Simulation summary

1. RuPtCuAl in Pmmm: HSE (remark: without LO-TO splitting) ω_max(Γ) 311 1/cm
2. YVO4 in P2/c: GGA-PBEsol (remark: doubtful: it relaxed to a cell whose proportions differ from the given one's by over 8%; without LO-TO splitting) ω_max(Γ) 799 1/cm [lab value: YVO4 (I41/amd): highest zone-centre phonon 891 cm⁻¹ (powder, FT-Raman)]
3. Sr2CaTe3 in P-3m1: GGA-PBEsol (remark: without LO-TO splitting) ω_max(Γ) 198 1/cm
4. ZnV2O6 in Amm2: WC (remark: without LO-TO splitting) ω_max(Γ) 1075 1/cm [lab value: ZnV2O6 (C2/m): highest zone-centre phonon 914 cm⁻¹ (powder, Raman)]
5. Na2HfSO6 in R-3: HISS+SOC (remark: without LO-TO splitting) ω_max(Γ) 1000 1/cm
6. MnNi3Ga2 in P-3m1, (0001) plane strained biaxially by +1.5%: GGA-PBEsol (remark: without LO-TO splitting) ω_max(Γ) 263 1/cm
7. AuGaSe2 in P42/m, (110)-plane biaxial strain: +2%, cell clamped out of plane: PET-OMat-S (machine-learned potential) (remark: without LO-TO splitting) ω_max(Γ) 266 1/cm
8. K2SrSiO4 in I-42m: GGA-PBEsol (remark: without LO-TO splitting) ω_max(Γ) 856 1/cm